| Compound | Space group | System | Theory | Remark | Result | experiment |
|---|---|---|---|---|---|---|
| Ag4GeSb3Te8 | R-3m, no. 166 | P at the Te position (next to 3 Ag and 3 Sb), 1 in 16 | DFT (PBEsol) | - | ΔE_sub 0.58 eV | - |
| SrGeF6(110) surface | Fm-3m, no. 225 | 8.9 Å film | DFT (PBEsol) | - | surface formation energy 0.55 J/m^2 | - |
| K2IrO4 | C2/m | (001) surface, 5.8 Å film | r2SCAN+D3(BJ) | - | max. atomic spin moment m_s 0.399 μ_B | - |
| Sc6GeSe2S3 | C2/m, no. 12 | Zr at the Sc position (site 2 of 2), 1 in 18 | SevenNet-l3i5 (machine-learned potential) | - | ΔE_sub 0.73 eV | - |
| Bi2Se2ICl | Pmn21, no. 31 | - | WC | - | electron band mass 0.45 m_0 | - |
| 1T-NbS2 | - | C at the S position, 12.5% C | optB86b-vdW | - | mean density of states in a window of roughly ±0.4 eV centred on E_F 0.363 states/eV per atom | - |
| InGa5Al2N8 | C222, no. 21 | neutral H at an interstitial site, 32-atom cell | DFT (r2SCAN) | - | maximum atomic displacement in the host lattice 0.176 angstrom | - |
| MnAlSi(010) surface | Pnma, no. 62 | 9.1 Å film | DFT-LDA | doubtful: it includes the strain energy of another functional's geometry | surface formation energy 2.80 J/m^2 | - |
| CaBi2O4(010) surface | Fdd2, no. 43 | 6.0 Å film | DFT (PBEsol) | - | surface formation energy 0.51 J/m^2 | - |
| zinc-blende CdSe | - | - | hybrid DFT (HSE06) | - | calculated maximum bandgap in the neighbourhood of the Fermi energy 1.508 eV; calculated energy separation between the highest filled and lowest empty states 1.508 eV | band gap = 1.7 eV (sphalerite, 300 K, direct) |
| RhAsP(001) surface | P21/c, no. 14 | 11.0 Å film | DFT-LDA | - | work function 5.11 eV | - |
| Ir3Rh5 | Pmm2, no. 25 | neutral Rh monovacancy (site 2 of 4), 32-atom cell, Rh-rich | DFT (PBEsol) | - | defect formation enthalpy ΔH_f 2.03 eV | - |
| 2H-WTe2 | - | atomically thin sheet, 2 layers | DFT-LDA | - | CBM depth below vacuum 3.95 eV | - |
| Ta2RuNiSi2 | R3m | neutral Ru vacancy, 24-atom cell, from the pure elements | hybrid DFT (HSE06) | doubtful: it includes the strain energy of another functional's geometry | defect formation enthalpy ΔH_f 3.30 eV | - |
| TbB12(001) surface | Fm-3m, no. 225 | 7.4 Å film | DFT (r2SCAN) | doubtful | work function 5.23 eV | TbB12 (phase not stated): work function = 4.5 eV (compact sample, effective value at 1900 K, thermionic emission) |
| Hg5ZnS3Se3 | P3m1, no. 156 | I at the Se position (site 1 of 3), 1 in 9 | vdW-DF-cx | doubtful: it includes the strain energy of another functional's geometry | ΔE_sub -0.02 eV | - |
| AgAlSe2 | P-4m2, no. 115 | Zn at the Ag position, 1 in 8 | r2SCAN+rVV10 | - | calculated maximum bandgap in the neighbourhood of the Fermi energy 1.145 eV; calculated energy separation between the highest filled and lowest empty states 0.000 eV | undoped AgAlSe2 (I-42d): band gap = 2.55 eV |
| PbCd3Se3Te | Pmm2, no. 25 | neutral Se monovacancy (next to 3 Cd and 1 Pb), 32-atom cell | DD-r2SCANH | - | calculated maximum bandgap in the neighbourhood of the Fermi energy 1.847 eV; calculated energy separation between the highest filled and lowest empty states 1.847 eV | - |
| ZrRh6Ge4 | P-6m2 | Sn substituting for Ge (6-fold site), 8.33% Sn | DFT (r2SCAN) | - | lattice constant a 7.173 angstrom; c-axis length 3.764 angstrom; average nearest-neighbor distance at the 6-coordinate dopant site 2.602 angstrom; relative change in mean atomic volume 1.603 % | - |
| Co2WSi2(100) surface | I4/mmm, no. 139 | 5.3 Å film | DFT (r2SCAN) | - | mean density of states in a window of roughly ±0.2 eV centred on E_F 0.780 states/eV per atom | - |
| ordered Ag3In0.25Al0.75 | P4/mmm, no. 123 | neutral native Al interstitial, 32-atom cell | DFT (PBEsol) | - | mean density of states in a window of roughly ±0.4 eV centred on E_F 0.286 states/eV per atom | - |
| LaC8 | P6/mmm | (10-11) surface, 12.7 Å film | MGGAC | - | work function 1.76 eV | - |
| KLiCu2Br4(001) surface | I222, no. 23 | 8.3 Å film | hybrid DFT (HSE06) | - | average nearest-neighbor distance ⟨d_NN⟩ 2.461 angstrom; slab thickness d between the centres of the outermost atoms 7.260 angstrom; minimum interatomic distance 2.270 angstrom | - |
| BaAgSeF(100) surface | P4/nmm, no. 129 | 6.5 Å film | optPBE-vdW | - | IP 3.76 eV | - |
| Ti5VC3 | Cmmm, no. 65 | W at the vanadium position, 1 in 4 | DFT (r2SCAN) | - | mean density of states in a window of roughly ±0.4 eV centred on E_F 0.579 states/eV per atom | - |
| ordered Sr0.5Ca0.5F | R-3m, no. 166 | - | SOGGA | - | calculated bandgap energy 0.00 eV | - |
| Nb2IrAl3 | P63/mmc | - | hybrid DFT (HSE06) | doubtful: it includes the strain energy of another functional's geometry | formation energy -0.74 eV/atom | - |
| K3TiTa2O9 | P-3m1, no. 164 | neutral O monovacancy (next to 1 Ta and 1 Ti), 30-atom cell | DFT (r2SCAN) | - | mean density of states in a window of roughly ±0.4 eV centred on E_F 0.000 states/eV per atom | - |
| NbSeBr3 | P2/c | - | HSE06+SOC | - | calculated maximum bandgap in the neighbourhood of the Fermi energy 1.734 eV; calculated energy separation between the highest filled and lowest empty states 1.734 eV | - |
| VMoAs4 | Cm, no. 8 | - | r2SCAN+rVV10+SOC | - | mean density of states in a window of roughly ±0.4 eV centred on E_F 0.429 states/eV per atom | - |
| Pt5PdCo4Ni2 | Imm2, no. 44 | - | DFT (r2SCAN) | doubtful: the run may have ended in a false, metastable or unconverged electronic or spin state | mass per unit volume 14.95 g cm⁻³; average nearest-neighbor distance ⟨d_NN⟩ 2.624 angstrom; lattice constant a 3.833 angstrom; unit-cell edge length b 11.42 angstrom; c-axis length 7.284 angstrom; average distance between Ni and its 12 nearest neighbours 2.660 angstrom | - |
| BeCdSe2(110) surface | I-42d, no. 122 | 6.0 Å film | DFT (r2SCAN) | - | calculated bandgap energy 2.66 eV | - |